Task: estimate the r2SCAN result for W<sub>Mo</sub> in MoZrN<sub>2</sub> (P-6m2) (12.5% W substitution).
Answer: lattice constant a 3.648 Å, lattice constant c 4.451 Å, mean distance from the doped site to its 5 nearest neighbours 2.099 Å and change in volume per atom 0.053 %

Task: estimate the PBEsol result for NiCo (P-6m2).
Answer: lattice constant a 2.453 Å, lattice constant c 3.988 Å, density 9.400 g/cm³, mean distance to the nearest neighbour 2.446 Å and shortest distance between two atoms 2.446 Å

Task: estimate the PBEsol result for GaAlNP (P3m1).
Answer: lattice constant a 3.499 Å, lattice constant c 5.815 Å, density 3.817 g/cm³, mean distance to the nearest neighbour 2.034 Å and shortest distance between two atoms 1.888 Å

Task: estimate the PBEsol result for N<sub>O</sub> (site 2 of 3) in Ta<sub>2</sub>O<sub>5</sub> (C2/m) (1 out of 20).
Answer: lattice constant a 8.597 Å, lattice constant b 6.731 Å, lattice constant c 5.800 Å, mean distance from the doped site to its 2 nearest neighbours 1.957 Å and change in volume per atom 0.844 %

Q: What does LDA give for Ta substituting for W in alpha-WB (I41/amd) (25% Ta)?
A: The lattice constant a is 3.113 Å, the lattice constant c is 16.95 Å, the mean distance from the doped site to its 7 nearest neighbours is 2.358 Å and the change in volume per atom is 1.821 %.

Q: What does PBE give for Pd<sub>Ni</sub> in cubic Laves phase Ni<sub>2</sub>Hf (1 out of 16)?
A: The lattice constant a is 6.960 Å, the mean distance from the doped site to its 6 nearest neighbours is 2.527 Å and the change in volume per atom is 1.693 %.

Task: estimate the PBEsol result for Sn<sub>Sb</sub> in Th<sub>2</sub>SbN<sub>2</sub> (I4/mmm) (doped at 1 in 5, biaxially strained by -2% in the (001) plane).
Answer: lattice constant a 3.930 Å, lattice constant c 13.99 Å, mean distance from the doped site to its 20 nearest neighbours 3.817 Å and change in volume per atom 0.840 %

Q: What does PBE give for La<sub>Ba</sub> in SrBa<sub>2</sub>O<sub>3</sub> (P-3m1) (12.5% La substitution)?
A: The lattice constant a is 3.840 Å, the lattice constant c is 9.451 Å, the mean distance from the doped site to its 6 nearest neighbours is 2.523 Å and the change in volume per atom is -2.240 %.

Task: estimate the PBE result for ScAu2InO4 (P-3m1).
Answer: lattice constant a 3.309 Å and lattice constant c 12.38 Å

Task: estimate the PBEsol result for D022 Al<sub>3</sub>Ta.
Answer: lattice constant a 3.829 Å, lattice constant c 8.502 Å, density 6.978 g/cm³, mean distance to the nearest neighbour 2.707 Å and shortest distance between two atoms 2.707 Å
As measured, Al3Ta (I4/mmm) has a = 3.84, c = 8.56 Å (DO22) and a density of 7.02 g/cm³ (given as specific gravity).

Task: estimate the PBEsol result for Li2ZrN2 (P-3m1).
Answer: lattice constant a 3.260 Å, lattice constant c 5.423 Å, density 4.428 g/cm³, mean distance to the nearest neighbour 2.106 Å and shortest distance between two atoms 2.073 Å
Measurements on it find a = 3.285, c = 5.461 Å (powder diffraction).

Task: estimate the PBE result for Bi substituting for Sn in a sheet of SnPS3 (1 in 6).
Answer: lattice constant a 6.707 Å, height between the outermost atoms 3.448 Å, mean distance from the doped site to its 6 nearest neighbours 2.901 Å and change in area per atom 1.493 %

Task: estimate the PBE result for Sb<sub>Se</sub> (next to 4 Mg) in ordered Mg<sub>0.5</sub>Zn<sub>0.5</sub>Se (P3m1) (1 out of 16).
Answer: lattice constant a 4.142 Å, lattice constant c 13.82 Å, mean distance from the doped site to its 4 nearest neighbours 2.763 Å and change in volume per atom 1.680 %

Q: What does LDA give for Ge<sub>As</sub> (site 2 of 4) in ordered GaAs<sub>0.8</sub>Sb<sub>0.2</sub> (Cm) (1 out of 12)?
A: The lattice constant a is 6.995 Å, the lattice constant b is 4.042 Å, the lattice constant c is 16.66 Å, the mean distance from the doped site to its 4 nearest neighbours is 2.409 Å and the change in volume per atom is -0.536 %.

Task: estimate the PBEsol result for CdCuSe2 (R3m).
Answer: lattice constant a 4.010 Å, lattice constant c 20.20 Å, density 5.915 g/cm³, mean distance to the nearest neighbour 2.430 Å and shortest distance between two atoms 2.367 Å

Q: What does PBE+D3(BJ) give for InBiSb<sub>2</sub>Te<sub>6</sub> (Cm)?
A: The lattice constant a is 20.02 Å, the lattice constant b is 4.302 Å, the lattice constant c is 7.409 Å, the density is 7.001 g/cm³, the mean distance to the nearest neighbour is 3.006 Å and the β of the conventional cell is 97.67 °.

Task: estimate the r2SCAN result for Pd<sub>2</sub>SrAsP (I4mm).
Answer: lattice constant a 4.313 Å and lattice constant c 10.09 Å

Task: estimate the r2SCAN result for N substituting for O (site 3 of 6) in Al3GaO6 (Cm) (1 in 24).
Answer: lattice constant a 12.01 Å, lattice constant b 2.948 Å, lattice constant c 5.680 Å, mean distance from the doped site to its 4 nearest neighbours 2.005 Å and change in volume per atom 0.705 %

Q: What does PBEsol give for Zr<sub>Hf</sub> in ordered Hf<sub>0.5</sub>Ti<sub>0.5</sub>O<sub>2</sub> (C2/m) (1 out of 6)?
A: The lattice constant a is 10.80 Å, the lattice constant b is 3.910 Å, the lattice constant c is 7.690 Å, the mean distance from the doped site to its 6 nearest neighbours is 2.066 Å and the change in volume per atom is 0.322 %.

Task: estimate the PBEsol result for SnInAg<sub>2</sub> (P2<sub>1</sub>/m).
Answer: lattice constant a 5.734 Å, lattice constant b 4.804 Å, lattice constant c 6.084 Å, density 8.921 g/cm³, mean distance to the nearest neighbour 2.875 Å and β of the conventional cell 93.69 °

Q: What does PBE give for Zr substituting for Ta in LuTaO4 (P2/c) (1 in 4)?
A: The lattice constant a is 5.046 Å, the lattice constant b is 5.760 Å, the lattice constant c is 5.285 Å, the mean distance from the doped site to its 6 nearest neighbours is 2.121 Å and the change in volume per atom is 1.645 %.

Q: What does PBEsol give for Cd<sub>Sn</sub> (5-fold site) in Sn<sub>5</sub>Na (P-42<sub>1</sub>m) (10% Cd substitution)?
A: The lattice constant a is 6.315 Å, the lattice constant c is 8.482 Å, the mean distance from the doped site to its 5 nearest neighbours is 2.906 Å and the change in volume per atom is -2.776 %.

Task: estimate the PBE+D3(BJ) result for Sn<sub>Ga</sub> (site 1 of 4) in ordered GaTe<sub>0.25</sub>Se<sub>0.5</sub>S<sub>0.25</sub> (P3m1) (25% Sn substitution).
Answer: lattice constant a 3.800 Å, lattice constant c 16.15 Å and mean distance from the doped site to its 4 nearest neighbours 2.798 Å

Q: What does PBEsol give for V substituting for Nb in rock-salt NbC (Fm-3m) (1 in 16)?
A: The lattice constant a is 4.432 Å, the mean distance from the doped site to its 6 nearest neighbours is 2.174 Å and the change in volume per atom is -1.082 %.